Computed values

MEAM (force field) predicts that tetragonal NiPd [No. 129] (4 + 4 superlattice) has a volume of 12.9 Å^3/atom.
PBE gives monoclinic Cd4AsPCl2 [No. 6] (2 + 2 superlattice) a volume of 30.7 Å^3/atom.
LDA predicts that orthorhombic Hf3Ta3Ti2 [No. 47] (1 + 1 superlattice) (remark: doubtful) has a volume of 17.9 Å^3/atom.
LDA gives tetragonal ZrNbN2 [No. 123] a volume of 10.8 Å^3/atom.
PET-OMAD-S (machine-learned potential) gives trigonal HgTe [No. 154] a volume of 29.9 Å^3/atom. In the lab, HgTe (F-43m) shows a volume of 33.70 Å³/atom (diffraction).
PBE predicts that tetragonal ZrScRu6C2 [No. 123] (1 + 1 superlattice) has a volume of 13.6 Å^3/atom.
SevenNet-l3i5 (machine-learned potential) predicts that cubic Pd2AgSn [No. 225] has a volume of 17.2 Å^3/atom.
PBEsol gives tetragonal ScTaRuFe [No. 99] a volume of 14.9 Å^3/atom.
revTPSS gives orthorhombic NaLiSb2Se4 [No. 25] (1 + 1 superlattice) a volume of 24.3 Å^3/atom.
PET-MAD-S 1.6 (machine-learned potential) gives SnGeC2 [P-4m2] a volume of 13.9 Å^3/atom.
PET-OMat-S (machine-learned potential) predicts that trigonal ZnMnS2 [No. 156] has a volume of 21.3 Å^3/atom.
r2SCAN gives Zn2SSe [P3m1] a volume of 21.1 Å^3/atom.
MACE-MPA-0 (machine-learned potential) gives hexagonal ScInGa2O6 [No. 187] (2 + 2 superlattice) a volume of 11.7 Å^3/atom.
MACE-MPA-0 (machine-learned potential) predicts that NaAgO [P4/nmm] (1 + 1 superlattice) has a volume of 15.2 Å^3/atom. In experiments on NaAgO (I-4m2), the volume is 17.37 Å³/atom (diffraction).
PBEsol gives InGaAl2As3Sb [P21] (2 + 2 superlattice) a volume of 25.5 Å^3/atom.
PBEsol predicts that hexagonal WN [No. 194] has a volume of 10.0 Å^3/atom. Measurements on WN (P-6m2) find a volume of 10.23 Å³/atom (diffraction).
SCAN predicts that Mo [Im-3m] has a volume of 15.5 Å^3/atom. When it is measured, the volume is 15.59 Å³/atom (diffraction).
PET-OMat-S (machine-learned potential) gives monoclinic AgIn [No. 12] a volume of 21.7 Å^3/atom.
PBEsol gives orthorhombic InGaPAs [No. 25] (1 + 1 superlattice) a volume of 23.9 Å^3/atom.
PBE predicts that tetragonal TaNbO4F2 [No. 123] (1 + 1 superlattice) has a volume of 15.5 Å^3/atom.
SevenNet-l3i5 (machine-learned potential) gives trigonal RbAu3PI [No. 156] a volume of 34.7 Å^3/atom.
LDA predicts that Co2AgZn [C2/m] has a volume of 12.2 Å^3/atom.
PBE predicts that tetragonal LaPd2Sb2 [No. 129] has a volume of 23.3 Å^3/atom.
PBEsol gives CoNiCu [P3m1] a volume of 10.7 Å^3/atom.
PBE gives trigonal YBiSc2O6 [No. 164] (1 + 1 superlattice) a volume of 14.4 Å^3/atom.
LDA gives Ti4Si2PbGe [Pmmm] (2 + 2 superlattice) (remark: doubtful: the cells may differ in a second way, such as a distortion that only some of them made, so their differences needn't come from the stated change) a volume of 16.0 Å^3/atom.
r2SCAN predicts that trigonal BaSrCd4As4 [No. 164] (1 + 1 superlattice) has a volume of 26.8 Å^3/atom.
r2SCAN gives zinc-blende InSb [F-43m] a volume of 35.2 Å^3/atom. In experiments on it, the volume is 34.12 Å³/atom (diffraction).
r2SCAN gives YbTlSSe [R3m] a volume of 26.6 Å^3/atom.
optB88-vdW predicts that tetragonal LaPd2Ga2 [No. 129] has a volume of 20.2 Å^3/atom.
MACE-MPA-0 (machine-learned potential) gives monoclinic MgZnCd2O4 [No. 6] (2 + 2 superlattice) a volume of 14.5 Å^3/atom.
r2SCAN predicts that hexagonal CrMoN2 [No. 194] has a volume of 9.0 Å^3/atom.